| Formula | Space group | Case | Method | Remark | Result | lab value |
|---|---|---|---|---|---|---|
| SrBeAsH | P3m1 | (11-20) slab, 9.9 Å thick | PBEsol | - | ionization energy 4.14 eV | - |
| BeP2 | P2_1/c | (001) slab, 6.9 Å thick | PBEsol | - | surface energy 1.13 J/m² | - |
| Ba3In2As4 | C2/m | - | PBEsol | - | volume 30.3 Å³ per atom | - |
| RhCo2Al3 | P4/mmm | neutral Co_Rh, relative to the pure elements, supercell of 24 atoms | SevenNet-0 (machine-learned potential) | - | formation energy 1.07 eV | - |
| MoPt3Pd3 | P6_3/m | (0001) slab, 6.7 Å thick | optB88-vdW | - | work function 5.44 eV | - |
| NaO | P6_3/mmc | (11-20) slab, 5.5 Å thick | r²SCAN | - | electron affinity 1.18 eV | - |
| Ti2TaAl3 | Cmmm | (010) surface, 11.9 Å film | r2SCAN+SOC | - | density of states within about 0.2 eV of the Fermi level 0.678 states/eV per atom | - |
| In2AlAs2Sb | Cm | (010) slab, 10.8 Å thick | HSE06 | - | electron affinity 3.88 eV | - |
| Zr4FeCu3 | P4/mmm | (110) slab, 6.8 Å thick | HSE06 | - | density of states within about 0.2 eV of the Fermi level 0.548 states/eV per atom; spin polarisation near the Fermi level 15.32 %; largest spin moment on one atom 2.355 μB | - |
| In4N2PAs | Pmm2 | - | r²SCAN | - | lattice constant a 3.889 Å; lattice constant b 7.792 Å; lattice constant c 5.479 Å | - |
| Mg5Al9 | R-3m | neutral Mg_i, 56-atom host supercell, Mg-rich regime | r²SCAN | - | formation energy 0.77 eV | - |
| Sn2Te | P2_1/m | - | HSE06 | - | theoretical band gap 0.00 eV | - |
| Pd2Ge | P31m | In_Pd (11-fold site), 1 in every 18 substituted | HISS | - | density of states within about 0.4 eV of the Fermi level 0.160 states/eV per atom | - |
| LaSb2 | P4/nmm | (100) slab, 13.6 Å thick | r²SCAN | - | surface energy 0.42 J/m² | - |
| Pd2Te3 | R-3m | - | r²SCAN | - | density of states within about 0.4 eV of the Fermi level 0.530 states/eV per atom | - |
| SrZnBi2 | I4/mmm | neutral Sr vacancy, 32-atom cell | HSE06 | - | density of states within about 0.4 eV of the Fermi level 0.233 states/eV per atom | - |
| CdHg2SeTe2 | C2 | - | HSE06 | - | electron effective mass 0.30 electron masses | - |
| Cd4FeOSe4 | I-4 | neutral H_i, relative to the pure elements, supercell of 30 atoms | MS-B86bl | doubtful: it includes the strain energy of another functional's geometry | formation energy 0.60 eV | - |
| Mg3Au2Zn | P4/mmm | - | r²SCAN | - | formation energy -0.44 eV per atom | - |
| GdTaO4 | P2/c | C substituting for O (3-fold site), 6.25% C | PBEsol | - | theoretical widest gap near the Fermi level 0.937 eV; theoretical gap between filled and empty levels 0.807 eV | - |
| Ir5Al6 | Immm | (001) surface, 19.0 Å film | r²SCAN | - | density of states within about 0.2 eV of the Fermi level 0.271 states/eV per atom | - |
| Hf7TiSn4 | C2/m | - | PET-OMAD-S (machine-learned potential) | - | formation energy -0.35 eV per atom | - |
| wurtzite-derived Zn2PN3 | - | Ge_P, 1 in every 6 substituted | M11 | - | theoretical widest gap near the Fermi level 6.639 eV; theoretical gap between filled and empty levels 0.000 eV | undoped Zn2PN3 (Cmc21): band gap 3.8 eV (powder, 295 K, diffuse reflectance) |
| RuRh3 | Pm-3m | (311) slab, 9.1 Å thick | r2SCAN+SOC | - | density of states within about 0.2 eV of the Fermi level 1.474 states/eV per atom | - |
| LiYbW2O8 | P2/c | neutral O vacancy (site 3 of 4), 48-atom cell, from the pure elements | r²SCAN | doubtful: it includes the strain energy of another functional's geometry | formation energy 8.04 eV | - |
| Hf2ZrNi | P4/mmm | Ta_Hf, 1 in every 16 substituted | HISS | - | density of states within about 0.4 eV of the Fermi level 0.771 states/eV per atom | - |
| CaPtAl2 | - | slab cut parallel to the (11-20) plane, roughly 9 angstroms thick, using the ordered phase's crystallographic axes, outermost aluminum atoms replaced by indium | WC | - | work function 3.81 eV | - |
| Mn2Rh3Ge | - | slab cut parallel to the (010) plane, ~13 Å thick, indexed on the ordered crystal's axes | HSE06 | - | density of states within about 0.2 eV of the Fermi level 0.283 states/eV per atom; spin polarisation near the Fermi level 11.94 %; largest spin moment on one atom 4.394 μB | - |
| PdNiCu2 | R-3m | (10-10) surface, 4.5 Å film | WC | - | density of states within about 0.2 eV of the Fermi level 0.984 states/eV per atom; spin polarisation near the Fermi level -51.60 %; largest spin moment on one atom 0.668 μB | - |
| IrCo | I41/amd | neutral Ir-on-Co antisite, 36-atom cell | r²SCAN | - | density of states within about 0.4 eV of the Fermi level 1.076 states/eV per atom; spin polarisation near the Fermi level -22.35 %; net spin moment of the cell 32.23 μB; largest spin moment on one atom 1.898 μB | - |
| LiRhSe2 | P-3m1 | (10-10) slab, 16.3 Å thick | HSE06 | - | theoretical smallest direct gap 0.816 eV | - |
| Pb2FeBiO6 | C2/m | (010) slab, 8.5 Å thick | r²SCAN | not the ground state | largest spin moment on one atom 3.985 μB | - |